Computed values

crystal, symmetry, system, theory, remark, result, experiment
HfTeHBr, "Cm, No. 8", -, r2SCAN+D3(BJ), -, crystal density 7.734 g/cm³; nearest-neighbor distance averaged over all atoms 2.468 Å; mean bond length at the Te site for 6-fold coordination 2.874 Å, -
SrAg₃Si₂, "P6/mmm, No. 191", -, DFT (r2SCAN), -, out-of-plane (c-axis) ρλ product 12.19 10⁻¹⁶ Ω m², -
Sc₃Pt₂, "P-3m1, No. 164", -, hybrid DFT (HSE06), -, cell volume per atom 20.3 Å^3/atom, -
magnesium selenide, "P4₂/mnm, No. 136", -, PET-OMat-S (machine-learned potential), -, wavenumber of the lowest-lying optical phonon at the Brillouin zone centre (negative if imaginary) 27.59 cm-1, -
SnPbGe₂, "Pmc2₁, No. 26", -1.6% biaxial strain in the (001) plane, DFT (PBEsol), -, wavenumber of the lowest-lying optical phonon at the Brillouin zone centre (negative if imaginary) 22.93 cm-1, -
CaAgAsO₄, "Cmcm, No. 63", -, optB88-vdW, -, cell volume per atom 14.3 Å^3/atom, -
Ba₂Bi₂O₂Te₃, "C2/m, No. 12", -, DD-r2SCANH, -, calculated Eg^dir 1.925 eV, -
Ta3Au, P4/mmm, -, PET-OMAD-S (machine-learned potential), without LO-TO splitting, ω_max(Γ) 175 cm-1, -
Ti₂Mo₂Ru, "I4/mmm, No. 139", -, SCAN, -, DOS within ~0.2 eV of EF 0.471 states/eV per atom, -
MnAu2, Immm, -, DFT (PBEsol), -, formation enthalpy -0.06 eV atom⁻¹, -
chalcopyrite AgAlSe2, I-42d, -, DFT (PBEsol), -, formation enthalpy -0.57 eV atom⁻¹, -
Y₂GeS, "R-3m, No. 166", -, DFT (PBEsol), -, DOS within ~0.2 eV of EF 0.296 states/eV per atom; mean Fermi velocity ⟨vF⟩ 4.495 10⁵ m/s, -
MgFePt₂, "P4/mmm, No. 123", +0.5% biaxial strain in the (001) plane, DFT (LDA), -, total magnetic moment per atom 0.85 μ_B/atom, -
Ta₂V₂CN₃, "P3m1, No. 156", -, DFT (r2SCAN), -, crystal density 10.88 g/cm³; nearest-neighbor distance averaged over all atoms 2.134 Å; a-axis length 2.876 Å; unit-cell edge length c 11.03 Å; mean distance d_avg of the 6 nearest atoms from the V site 2.110 Å, -
magnesium germanium nitride, "I-42d, No. 122", -, hybrid DFT (HSE06), -, calculated Eg^dir 3.979 eV, "MgGeN2 (Pna21): band gap 4.28 eV (film, optical transmittance)"
MgCrTeO₆, "P312, No. 149", -, hybrid DFT (HSE06), -, total magnetic moment per atom 0.22 μ_B/atom, -